| formula | symmetry | case | theory | result | experiment |
|---|---|---|---|---|---|
| In6N3OS2 | C2/m, No. 12 | - | r2SCAN | density 6.997 g/cm3; average nearest-neighbor distance 2.380 angstrom; unit-cell parameter a 6.110 angstrom; unit-cell parameter b 10.76 angstrom; c-axis lattice parameter 6.172 angstrom; interaxial angle β in the conventional cell 108.5 ° | - |
| Pb3SeSnTe3 | R3m, No. 160 | - | PBEsol | density 7.914 g/cm3; average nearest-neighbor distance 3.132 angstrom; unit-cell parameter a 4.468 angstrom; c-axis lattice parameter 43.78 angstrom; Pb-site bond distance averaged over the first neighbor shell 3.155 angstrom | - |
| Al10TaW | P312, No. 149 | - | r2SCAN | density 5.665 g/cm3; average nearest-neighbor distance 2.752 angstrom; unit-cell parameter a 4.910 angstrom; c-axis lattice parameter 8.908 angstrom; ⟨dNN⟩ (Ta site, 12-fold coordination) 2.809 angstrom | - |
| InScTe3 | P2_1/m, No. 11 | - | r2SCAN | density 5.193 g/cm3; average nearest-neighbor distance 2.805 angstrom; unit-cell parameter a 7.410 angstrom; unit-cell parameter b 4.311 angstrom; c-axis lattice parameter 11.32 angstrom; interaxial angle β in the conventional cell 106.3 ° | - |
| NaGaSeTe | I212121 | - | PBEsol | density 4.265 g/cm3; average nearest-neighbor distance 2.587 angstrom; unit-cell parameter a 6.747 angstrom; unit-cell parameter b 7.025 angstrom; c-axis lattice parameter 9.832 angstrom; ⟨dNN⟩ (Ga site, 4-fold coordination) 2.510 angstrom | - |
| Ti3Nb3Pt2 | Pmm2 | - | r2SCAN | density 10.18 g/cm3; average nearest-neighbor distance 2.614 angstrom; unit-cell parameter a 5.106 angstrom; unit-cell parameter b 5.110 angstrom; c-axis lattice parameter 5.082 angstrom; ⟨dNN⟩ (Ti site, 14-fold coordination) 2.961 angstrom | - |
| Mo3NbPtTa3 | Pmmm, No. 47 | - | r2SCAN | density 13.96 g/cm3; average nearest-neighbor distance 2.749 angstrom; unit-cell parameter a 3.258 angstrom; unit-cell parameter b 4.541 angstrom; c-axis lattice parameter 8.996 angstrom; average distance between Nb and its 8 nearest neighbours 2.812 angstrom | - |
| Al2InLi3Se6 | I-4, No. 82 | - | HSE06 | density 3.792 g/cm3; average nearest-neighbor distance 2.453 angstrom; unit-cell parameter a 5.909 angstrom; c-axis lattice parameter 33.29 angstrom; average distance between Li and its 4 nearest neighbours 2.558 angstrom | - |
| GeHfO8Si2 | Cmmm, No. 65 | - | r2SCAN | density 6.449 g/cm3; average nearest-neighbor distance 1.823 angstrom; unit-cell parameter a 6.151 angstrom; unit-cell parameter b 6.337 angstrom; c-axis lattice parameter 5.751 angstrom; ⟨dNN⟩ (Si site, 6-fold coordination) 1.819 angstrom | - |
| AsRhTi | F-43m, No. 216 | - | r2SCAN | density 7.448 g/cm3; average nearest-neighbor distance 2.538 angstrom; unit-cell parameter a 5.860 angstrom; ⟨dNN⟩ (Rh site, 8-fold coordination) 2.538 angstrom | - |
| Pd9MgZn2 | P-3m1 | - | r2SCAN | density 10.45 g/cm3; average nearest-neighbor distance 2.722 angstrom; unit-cell parameter a 5.507 angstrom; c-axis lattice parameter 6.731 angstrom; average distance between Zn and its 12 nearest neighbours 2.746 angstrom; average distance between Mg and its 12 nearest neighbours 2.764 angstrom | - |
| Si2SrYZn2 | P-3m1, No. 164 | - | r2SCAN | density 4.649 g/cm3; average nearest-neighbor distance 2.675 angstrom; unit-cell parameter a 4.159 angstrom; c-axis lattice parameter 8.667 angstrom; ⟨dNN⟩ (Y site, 12-fold coordination) 3.097 angstrom | - |
| FrLi3S2 | P-3m1, No. 164 | - | r2SCAN | density 2.531 g/cm3; average nearest-neighbor distance 2.509 angstrom; unit-cell parameter a 5.961 angstrom; c-axis lattice parameter 6.566 angstrom; ⟨dNN⟩ (Li site, 2-fold coordination) 2.228 angstrom | - |
| Br2HSc | P6_3/mmc, No. 194 | - | rVV10 | density 4.353 g/cm3; average nearest-neighbor distance 2.446 angstrom; unit-cell parameter a 3.621 angstrom; c-axis lattice parameter 13.83 angstrom; ⟨dNN⟩ (Sc site, 3-fold coordination) 2.090 angstrom | - |
| F6LuNi | R-3, No. 148 | - | PBEsol | density 5.161 g/cm3; average nearest-neighbor distance 1.896 angstrom; unit-cell parameter a 5.302 angstrom; c-axis lattice parameter 13.78 angstrom; ⟨dNN⟩ (Ni site, 6-fold coordination) 1.864 angstrom | - |
| CdNi4Sc | F-43m, No. 216 | [001] axis strained uniaxially by +2% | r2SCAN | density 8.181 g/cm3; average nearest-neighbor distance 2.527 angstrom; minimum first-shell distance around Ni 2.384 angstrom; maximum first-shell bond length around nickel 2.435 angstrom; mean transverse normal strain -0.624 % | - |
| AsCd2PSb2Si2 | C2, No. 5 | - | HSE06 | density 4.990 g/cm3; average nearest-neighbor distance 2.451 angstrom; unit-cell parameter a 12.80 angstrom; unit-cell parameter b 6.159 angstrom; c-axis lattice parameter 5.988 angstrom; interaxial angle β in the conventional cell 117.3 ° | - |
| BaSe2 | C2/c | - | HSE06 | density 4.857 g/cm3; average nearest-neighbor distance 2.695 angstrom; unit-cell parameter a 9.774 angstrom; unit-cell parameter b 4.977 angstrom; c-axis lattice parameter 9.394 angstrom; interaxial angle β in the conventional cell 117.9 ° | density = 4.94 g/cm³ (ThC2 type, X-ray diffraction), a = 9.82, b = 4.929, c = 9.335 Å (powder, Guinier X-ray diffraction, on the paper's own axes) |
| SSe3TiW | P3m1, No. 156 | - | r2SCAN+D3(BJ) | density 6.755 g/cm3; average nearest-neighbor distance 2.498 angstrom; unit-cell parameter a 3.347 angstrom; c-axis lattice parameter 12.68 angstrom; ⟨dNN⟩ (W site, 6-fold coordination) 2.538 angstrom | - |
| CsK2I3 | P-3m1 | - | PBEsol | density 3.490 g/cm3; average nearest-neighbor distance 3.569 angstrom; average distance between Cs and its 6 nearest neighbours 3.772 angstrom | - |
| Cu2Se3Si | Imm2, No. 44 | - | r2SCAN | density 5.239 g/cm3; average nearest-neighbor distance 2.327 angstrom; unit-cell parameter a 3.888 angstrom; unit-cell parameter b 11.55 angstrom; c-axis lattice parameter 5.536 angstrom; ⟨dNN⟩ (Se site, 4-fold coordination) 2.380 angstrom | Cu2Se3Si (β, monoclinic, Cc): density = 5.237 g/cm³ (X-ray density) |
| Hf2IrNi3 | R-3m, No. 166 | - | r2SCAN | density 14.08 g/cm3; average nearest-neighbor distance 2.585 angstrom; unit-cell parameter a 4.846 angstrom; c-axis lattice parameter 12.62 angstrom; ⟨dNN⟩ (Hf site, 16-fold coordination) 2.935 angstrom | - |
| Cu2Se2SiTe2Zn | Fmm2, No. 42 | - | HSE06 | density 5.443 g/cm3; average nearest-neighbor distance 2.431 angstrom; unit-cell parameter a 8.101 angstrom; unit-cell parameter b 8.263 angstrom; c-axis lattice parameter 11.55 angstrom; average distance between Se and its 4 nearest neighbours 2.442 angstrom | - |
| Mg5S4Se | R3m, No. 160 | - | r2SCAN | density 2.335 g/cm3; average nearest-neighbor distance 2.460 angstrom; unit-cell parameter a 4.042 angstrom; c-axis lattice parameter 49.56 angstrom; ⟨dNN⟩ (Mg site, 4-fold coordination) 2.477 angstrom | - |
| AlB2InN4 | Pmm2, No. 25 | - | r2SCAN | density 5.053 g/cm3; average nearest-neighbor distance 1.732 angstrom; unit-cell parameter a 2.863 angstrom; unit-cell parameter b 5.782 angstrom; c-axis lattice parameter 4.356 angstrom; N-site bond distance averaged over the first neighbor shell 1.710 angstrom | - |
| Ge4SSe3 | Pm, No. 6 | - | r2SCAN+rVV10 | density 5.045 g/cm3; average nearest-neighbor distance 2.505 angstrom; unit-cell parameter a 4.521 angstrom; unit-cell parameter b 3.754 angstrom; c-axis lattice parameter 10.85 angstrom; interaxial angle β in the conventional cell 90.33 ° | - |
| Bi3I4SbTe4 | P3m1, No. 156 | - | r2SCAN+D3(BJ) | density 6.428 g/cm3; average nearest-neighbor distance 3.070 angstrom; unit-cell parameter a 8.680 angstrom; c-axis lattice parameter 6.995 angstrom; average distance between Bi and its 6 nearest neighbours 3.152 angstrom; average distance between Sb and its 6 nearest neighbours 3.124 angstrom | - |
| Sr2Cu2SiGe | P-6m2 | - | PBEsol | density 4.985 g/cm3; average nearest-neighbor distance 2.675 angstrom; unit-cell parameter a 4.097 angstrom; c-axis lattice parameter 9.234 angstrom; ⟨dNN⟩ (Sr site, 12-fold coordination) 3.305 angstrom | - |
| SrTeO4 | P2/c | - | PBEsol | density 5.320 g/cm3; average nearest-neighbor distance 2.002 angstrom; unit-cell parameter a 5.456 angstrom; unit-cell parameter b 6.034 angstrom; c-axis lattice parameter 5.307 angstrom; interaxial angle β in the conventional cell 93.91 ° | - |
| ZnSnO3 (zinc metastannate) | C2/m, No. 12 | - | r2SCAN+rVV10 | density 6.308 g/cm3; average nearest-neighbor distance 1.975 angstrom; unit-cell parameter a 10.82 angstrom; unit-cell parameter b 3.200 angstrom; c-axis lattice parameter 7.389 angstrom; interaxial angle β in the conventional cell 107.1 ° | - |
| CdPt4 | R-3m, No. 166 | - | r2SCAN | density 18.66 g/cm3; average nearest-neighbor distance 2.807 angstrom; unit-cell parameter a 2.824 angstrom; c-axis lattice parameter 34.50 angstrom; ⟨dNN⟩ (Cd site, 12-fold coordination) 2.831 angstrom | - |
| H6RuSrZn | R3m, No. 160 | - | HSE06 | density 4.441 g/cm3; average nearest-neighbor distance 1.796 angstrom; unit-cell parameter a 4.768 angstrom; c-axis lattice parameter 14.82 angstrom; ⟨dNN⟩ (Zn site, 9-fold coordination) 2.311 angstrom | - |